Computed values

Q: What does rVV10 give for cysteine in P2_12_12_1, #19 (remark: doubtful)?
A: The hole mass (harmonic mean over directions) is 4.944 m_e.

Q: What does DFT-HSE06 give for RbBaP in F-43m, #216 (using the KBaP cell parameters)?
A: The mean distance to the nearest neighbour is 3.304 Å and the mean distance from the Rb site to its 4 nearest neighbours is 3.304 Å.

Q: What does DFT-HSE06 give for Pb5GeO8 in P-1, #2 (+2% biaxial strain in (001), no Poisson relaxation)?
A: The calculated smallest direct gap is 3.407 eV.

Q: What does TASK give for CrAu2 in Pnma (at 6 GPa)?
A: The net moment is 0.00 μB/atom.

Q: What does PET-MAD-S 1.6 (machine-learned potential) give for In4Hf2GeO12 in P1?
A: The lowest optical phonon at the zone centre (negative if imaginary) is 88.51 cm⁻¹.

Q: What does mBEEF give for Ti2NbAl in P4/mmm?
A: The energy of formation is -0.24 eV/atom.

Q: What does rev-vdW-DF2 give for AlSbSe in P2_1/m, #11?
A: The hole mass (harmonic mean over directions) is 0.697 m_e, the shear modulus (Hill average) is 12.09 GPa, the Young's modulus (Hill average) is 29.94 GPa and the Poisson's ratio (Hill average) is 0.239.

Q: What does SevenNet-l3i5 (machine-learned potential) give for YLu3Cu4C4 in Pmm2?
A: The energy relative to the I-42m order is -0.874 meV/atom.

Q: What does DFT-PBEsol give for VMnFeGa in P-43m?
A: The density of states within about 0.4 eV of the Fermi level is 0.716 states/eV per atom, the spin polarisation near the Fermi level is -53.92 %, the shear modulus (Hill average) is 117.6 GPa, the Young's modulus (Hill average) is 302.1 GPa, the highest zone-centre vibration of the computed cell is 315.1 cm⁻¹ and the largest spin moment on one atom is 0.971 μB.

Task: estimate the MACE-MPA-0 (machine-learned potential) result for Cu3BiS4 in P-43m, #215.
Answer: longitudinal speed of sound in a polycrystal 3.735 km/s, transverse speed of sound in a polycrystal 1.498 km/s and elastic Debye temperature 184.6 K

Q: What does DFT-PBEsol give for UFe2Si2 in I4/mmm, #139?
A: The lowest optical phonon at the zone centre (negative if imaginary) is 95.94 cm⁻¹.

Q: What does PET-MAD-S 1.6 (machine-learned potential) give for NiAl2 in C2/m, #12 (biaxially strained by +0.75% in the (100) plane)?
A: The energy relative to the unstrained cell is 1.165 meV/atom and the mean in-plane stress, positive in tension is 1.795 GPa.

Task: estimate the HSEsol result for FeNi5 in P4/mmm, #123 (biaxially strained by +3% in the (001) plane).
Answer: density of states within about 0.2 eV of the Fermi level 0.469 states/eV per atom, spin polarisation near the Fermi level -49.73 % and largest spin moment on one atom 3.244 μB

Q: What does DFT-PBEsol give for Ta2Ga in I4/mmm, #139?
A: The bulk modulus is 188 GPa.

Q: What does DFT-PBEsol give for Zn6Te5Se in I222, #23?
A: The calculated band gap is 0.42 eV.

Task: estimate the DFT-r2SCAN result for corundum-type Mg4Ta2O9 in P-3c1 (remark: doubtful).
Answer: hole mass (harmonic mean over directions) 2.757 m_e

Q: What does PET-OMAD-S (machine-learned potential) give for rock-salt lithium bromide in Fm-3m, #225?
A: The energy relative to the wurtzite structure is -16.04 meV/atom.

Task: estimate the DFT-PBEsol result for Co5RuAl6 in Cmmm, #65 (using the Rh5RuAl6 cell parameters).
Answer: elastic Debye temperature 544.4 K

Task: estimate the r2SCAN+rVV10 result for molybdic anhydride in Cmcm, #63.
Answer: volume 12.2 Å³/atom
Experimentally, MoO3 (Pnma) has a volume of 12.68 Å³/atom (293 K, diffraction).

Task: estimate the DFT-r2SCAN result for SnSiO4 in P312, #149 (biaxially strained by -1.5% in the (0001) plane) (remark: doubtful: the cell's symmetry or starting geometry may have kept it from a lower structure).
Answer: mean distance to the nearest neighbour 1.751 Å, shortest distance from Si to its first shell of neighbours 1.600 Å and longest distance from Si to its first shell of neighbours 1.605 Å

Q: What does PET-MAD-S 1.6 (machine-learned potential) give for Ba3Ag2Sb4 in C2/m?
A: The volume is 33.4 Å³/atom.

Q: What does DFT-PBEsol give for Nb3Mn2Ag in P4/mmm, #123?
A: The volume is 15.1 Å³/atom.

Task: estimate the DFT-HSE06 result for Si5Ge4Sn in Imm2, #44 (uniaxial strain ∥ [001]: -2.4%).
Answer: volume 22.2 Å³/atom

Q: What does rVV10 give for Zr2S3Se in Fmm2, #42 (remark: without LO-TO splitting)?
A: The top optical phonon is 296 cm-1.

Q: What does DFT-r2SCAN give for Fe8Al in I4/mmm, #139 (remark: doubtful)?
A: The energy of formation is -0.07 eV/atom.

Q: What does DD-RSH-CAM give for TaNO2F6 in C2/m, #12?
A: The calculated band gap is 10.32 eV.

Q: What does DFT-PBEsol give for B2NAs in Cm, #8?
A: The volume is 10.1 Å³/atom.

Task: estimate the HISS result for Ru11Si5 in Pm-3m, #221 (remark: doubtful: the cell isn't fully relaxed).
Answer: volume 13.1 Å³/atom

Q: What does DFT-r2SCAN give for Cr3Sn in Pm-3n, #223 (using the Mo3Sn cell parameters)?
A: The bulk modulus is 99 GPa.

Task: estimate the DFT-HSE06 result for NbIr2Cu3Al2 in P3m1 (remark: doubtful: it includes the strain energy of another functional's geometry).
Answer: energy of formation -0.35 eV/atom

Task: estimate the HSE06+D3(BJ) result for titanium triselenide in Cmcm, #63 (using the TiS3 cell parameters).
Answer: calculated band gap 0.00 eV

Q: What does DFT-PBEsol give for MnPdN2 in I-42d, #122 (uniaxial strain ∥ [100]: -3.6%)?
A: The volume is 10.8 Å³/atom.